First-principles data

Formula, Symmetry, System, expt., Theory, Remark, Volume per atom [Å3/atom]
orthorhombic Sc2Co2MnRuGe4, No. 21, -, -, DFT-PBEsol, not the ground state, 15
trigonal SrLaAg2Sb2, No. 164, -, -, DFT (r2SCAN), -, 28
tetragonal InGaAl2Sb4, No. 82, -, -, PET-OMat-S (machine-learned potential), -, 32
rhombohedral MgRh5, No. 155, at 12 GPa, -, PET-OMAD-S (machine-learned potential), -, 13
Ag2CuAsTe4, I-4, -1% biaxial strain in the (110) plane, -, hybrid DFT (HSE06), -, 30
cubic AgTl2AlF6, No. 225, -, -, AM05, -, 15
rhombohedral Pt, No. 166, -, Pt (Fm-3m): volume 15.09 Å³/atom (diffraction), PET-OMat-S (machine-learned potential), -, 16
rhombohedral Hf3TaN3, No. 160, -, -, SevenNet-0 (machine-learned potential), -, 13
Sr2OI2, Ibam, +1% biaxial strain in the (100) plane, "unstrained Sr2OI2 (Ibam): volume 31.09 Å³/atom (173 K, diffraction)", r2SCAN+D4, -, 32
HfTiNS, P63mc, -, -, r2SCAN+SOC, -, 13
orthorhombic TaW3CN3, No. 25, -, -, r2SCAN+SOC, -, 10
trigonal Ti4In2CO, No. 164, -, -, DFT (r2SCAN), -, 15
vacancy-ordered double perovskite Cs2TeCl6, No. 225, -, volume 31.65 Å³/atom (diffraction), DFT-PBEsol, -, 31
rhombohedral ordered GeS0.5Te0.5, No. 160, at 2 GPa, -, rVV10, -, 24
tetragonal AgCd2TlSe4, No. 121, -, -, optB88-vdW, -, 30
SrCdZnSi2, I-4m2, -, -, SCAN, -, 21
rhombohedral Hf2Ti3Pt, No. 166, -, -, DFT (r2SCAN), -, 18
trigonal HfPtSe3Te, No. 156, -, -, vdW-DF2, -, 28
monoclinic ZrSnTi2Te8, No. 12, -, -, vdW-DF3-opt1, -, 29
cubic CaAl3, No. 225, -, -, MS-B86bl, -, 21
rhombohedral NaIn2BiI6, No. 146, -, -, PET-MAD-S 1.6 (machine-learned potential), -, 43
ScNbS4, P2/c, -, -, MACE-MPA-0+D3(BJ) (machine-learned potential), -, 20
La2AlCd, Cmmm, -, -, r2SCAN+D4+SOC, -, 29
HfSnO, P3m1, -, -, r2SCAN+rVV10, -, 20
Mg2Hf2AsP3, Pm, at 1.5 GPa, -, DFT-PBEsol, -, 18
BC8 Si, -, -, volume 18.26 Å³/atom (diffraction), GFN1-xTB (tight binding), -, 20
Li2SrTiO4, I-42m, -, -, DFT (r2SCAN), -, 12
cubic Nb2CrMn, No. 225, -1% uniaxial deformation along [001], -, hybrid DFT (HSE06), -, 14
monoclinic ordered TaAs0.25P0.75, No. 8, -, -, r2SCAN+SOC, -, 16
AlGaSeS, Pm, -, -, DFT (LDA), -, 22
4H-Ag, P63/mmc, -2.4% uniaxial strain along [11-20], unstrained Ag (P63/mmc): volume 18.04 Å³/atom (diffraction), r2SCAN+D3(BJ), -, 17
monoclinic Lu3InC2F4, No. 8, -, -, DFT-PBEsol, doubtful: two programs disagree under PBEsol, 14